We ran DFT-r2SCAN on Bi₃FeO₇ (space group C222₁) and found that its mass density is 8.79 g cm⁻³, its decomposition energy ΔEd (compound minus competing phases) is 60 meV/atom and its cohesive energy (E_coh) is 4.08 eV per atom.

We ran r2SCAN+U on NiSnF4 (space group P-1) and found that its mass density is 5.24 g cm⁻³ and its decomposition energy ΔEd (compound minus competing phases) is 22 meV/atom.

We ran DFT-r2SCAN on Mo5SiB2 (space group I4/mcm) and found that its width of the photon-energy interval showing hyperbolic behaviour is 0.00 eV, its chroma is 8, its L* is 79, its CIE a* is 4, its b* value is 7 and its plasma energy (minimum over polarisation directions) is 4.61 eV.

When Ba3Mn2O8 (space group R-3m) (gap: own, wavelength: 589, thickness: 500) is calculated with r2SCAN+U with independent particles and r2SCAN+U's gap, at 589 nm, the n at 589 nm (for ħω < direct Eg) is 2.39 and the birefringence at 589 nm (if below the direct band gap) is 0.005.

When K₂BeF₄ (potassium tetrafluoroberyllate) (space group Pnma) is calculated with r2SCAN+rVV10, the mass density is 2.77 g cm⁻³, the decomposition energy ΔEd (compound minus competing phases) is -35 meV/atom and the cohesive energy (E_coh) is 4.69 eV per atom.

When K2RuCl6 (space group C2/m) is calculated with DFT-r2SCAN, the net spin moment is 0.00 μB/atom.

We ran DFT-HSE06 on GeSiTe₃ (space group R3̄) and found that its theoretical Eg^dir is 2.35 eV, its mass density is 4.27 g cm⁻³ and its decomposition energy ΔEd (compound minus competing phases) is 18 meV/atom.

When PrNiSb (space group P6₃/mmc) is calculated with DFT-r2SCAN, the width of the photon-energy interval showing hyperbolic behaviour is 0.08 eV, the chroma is 8, the L* is 66.6, the CIE a* is 5, the b* value is 5 and the plasma energy (minimum over polarisation directions) is 1.84 eV.

We ran DFT-r2SCAN on a (311)-oriented full-Heusler Co₂MnSb surface and found that its γ_surf is 1.86 J m-2.

When TiNiSi-type MnCoGe is calculated with DFT-r2SCAN, the width of the photon-energy interval showing hyperbolic behaviour is 0.00 eV, the chroma is 6, the L* is 79, the CIE a* is -2, the b* value is 6 and the plasma energy (minimum over polarisation directions) is 2.75 eV.

We ran Boltzmann equation in r2SCAN+rVV10 on BiScO₄ (space group P2/c) and found that its ratio of coherence conductivity κc to total lattice thermal conductivity κL at 300 K (BTE with the r2SCAN functional) is 2.48 %, its ratio of κL in the most conductive direction to that in the least conductive at 300 K (Boltzmann transport, r²SCAN) is 1.23, its lowest directional κL at 300 K (r2SCAN, phonon BTE) is 10.23 W/m·K, its r2SCAN Boltzmann-equation mean phonon linewidth relative to frequency at 300 K is 1.25 % and its average κL at 300 K (BTE, r2SCAN) is 11.55 W/m·K.

We ran r2SCANh on MoSb₁₄O₂₄ (space group P1) and found that its V/N is 18.2 Å^3/atom.

We ran DFT-HSE06 on CaCu2O2 (space group Pnma) and found that its theoretical Eg is 2.88 eV.

When InSiS₃ (space group P3̄1m) (temperature: 300) is calculated with Boltzmann equation in PET-MAD, on a structure that the potential relaxed and DFT didn't, the proportion of lattice thermal conductivity due to interband phonon tunnelling at 300 K (Boltzmann transport, machine-learned interatomic potential) is 3.24 %, the 4-phonon scattering normalised by total scattering for heat-transporting modes at 300 K (phonon Boltzmann equation, MLFF) is 4.4 %, the Λ at κ_cum/κL = 0.5 (MLP-based phonon BTE, 300 K) is 91.2 nm, the 300 K lattice thermal conductivity (LTC) along a from the Peierls–Boltzmann equation using a machine-learned potential is 6.74 W/m·K, the bb component of the lattice thermal conductivity tensor at 300 K (BTE with MLIP force constants) is 6.74 W/m·K and the phonon thermal conductivity along the c axis at 300 K from the BTE with an ML potential is 1.74 W/m·K.

When MgO (magnesium oxide) (space group Pm3̄m) is calculated with DFT-r2SCAN, the V/N is 9.0 Å^3/atom. When MgO (Fm-3m) is measured, the volume is 9.34 Å³/atom (diffraction).

We ran DFT-r2SCAN on La₃AgSiS₇ (space group P6₃) and found that its ΔEf is -1.86 eV per atom.

We ran Boltzmann transport at a constant relaxation time (r2SCAN's bands fitted to HSE06's, with spin-orbit coupling) on Sr2Sn (space group Pnma) (temperature: 900, bands: hse06, doping: 20) and found that its Seebeck coefficient at 900 K and an electron concentration of 10²⁰ cm⁻³ in the constant relaxation time approximation is -222 uV/K, its inertial (conductivity) effective mass at 900 K with 10²⁰ electrons/cm³ is 0.45 mₑ, its complexity factor Nv*K* at an electron doping level of 10²⁰ cm⁻³ and T = 900 K is 2.6, its n-type PF_max (900 K, τ = 10 fs) is 44.0 μW/(cm K²), its maximum n-type power factor along the best axis at 900 K (τ = 10 fs) is 56.8 μW/(cm K²) and its ratio of the maximum n-type power factor along the best axis to the worst-axis power factor at the same carrier concentration and 900 K is 1.5.

When a (112̄1)-oriented SrCo₂In₉ surface (space group P6/mmm) (spin-paired calculation) is calculated with DFT-PBEsol, the γ_surf is 0.81 J m-2.

When BeCdSn2P4 (space group I-4) is calculated with Boltzmann equation in the hybrid HSE06, the κph anisotropy ratio (max/min, 300 K, HSE06-BTE) is 1.05, the HSE06-BTE phonon thermal conductivity at 300 K, minimised over all directions is 19.58 W/m·K, the HSE06 average phonon linewidth-to-frequency ratio at 300 K is 0.5 % and the average lattice thermal conductivity at 300 K from the Boltzmann transport equation (HSE06) is 20.23 W/m·K.

We ran DFT-r2SCAN on a (310)-oriented W₂Mo₃Si₃ surface (space group Ibam) and found that its γ_surf is 2.71 J m-2.

We ran r2SCAN+rVV10 on NdCdAsO (space group P4/nmm) and found that its V/N is 19.8 Å^3/atom.

We ran r2SCAN+rVV10 on Bi₂(SeO₃)₃ (bismuth selenite) (space group P2₁/c) and found that its bulk modulus is 38 GPa.

When InGeCl₃ (space group R3c) is calculated with DFT-HSE06 (remark: relaxed again to a c axis 14% longer than its try's), the HSE06 maximum zone-center phonon frequency without the non-analytical term correction is 312 cm-1, the HSE06 integrated intensity of the strongest infrared band is 379 km/mol per formula unit, the volume-normalized sum of all IR mode intensities calculated with HSE06 is 4.42 km/mol per Å³, the strongest IR line intensity normalized to the sum of all IR intensities, calculated with HSE06 is 48 % and the frequency ω of the mode with the highest IR intensity at the HSE06 level is 227 cm-1.

When B2 CoGa (space group Pm-3m) is calculated with DFT-r2SCAN, the majority-minus-minority spin polarisation of the current is 0.00 %, the lowest plasma frequency ωp along any direction is 4.61 eV, the ħω_p (largest principal component) is 4.61 eV, the ρλ product is 13.4 10⁻¹⁶ Ω m², the ρλ along the best axis is 13.4 10⁻¹⁶ Ω m² and the resistivity scaling figure of merit ρ0 × λ (worst axis) is 13.4 10⁻¹⁶ Ω m².

We ran G0W0 from r2SCAN on Ni₃Tl₂S₂ (space group R3̄m) and found that its G0W0 quasiparticle lifetime of electrons 2 eV above the Fermi level is 5.4 fs, its G0W0 electron inelastic mean free path at 2 eV is 3.7 nm, its G0W0 electron inelastic mean free path at 5 eV is 1.09 nm, its τh at 2 eV (G₀W₀) is 1.9 fs and its hole IMFP at 2 eV (G0W0) is 0.2 nm.

We ran r2SCAN+rVV10 on rhombohedral germanium selenide and found that its fully quasi-harmonic mean linear thermal expansivity at T = 300 K computed with r2SCAN is 13.5 ppm/K, its r²SCAN fraction of the positive part of CTE(300 K) compensated by modes with γi < 0 is 16 %, its minimum principal CTE α_min at 300 K (r2SCAN) is 0.6 ppm/K and its highest linear thermal expansivity over all directions at 300 K from r2SCAN is 18.7 ppm/K.

When MgAl₂Ge₂ (space group P3̄m1) is calculated with r2SCAN, from the optical spectrum, the free-carrier plasma frequency ωp is 1.51 eV.

When BiZn2VO6 (space group Pnma) is calculated with DFT-r2SCAN, the static dielectric constant ε0 is 14.8.

When RbCrSnS₄ (space group Pm) is calculated with r2SCAN+rVV10, the net spin moment is 0.00 μB/atom.

When a (311)-oriented Mn₃Sn surface (space group Fm3̄m) is calculated with DFT-r2SCAN, the work function Φ is 3.83 eV.

When Zr₅Ge₃ (space group P6₃/mcm) is calculated with r2SCAN, for the best-conducting or the mean polarisation (remark: above a zero of ε1 at 1.20 eV that is too damped to count), the first plasmon energy Ep (best-conducting or mean polarisation) is 17.59 eV.

We ran DFT-PBEsol on TiV3 (space group Cmmm) and found that its net spin moment is 0.00 μB/atom.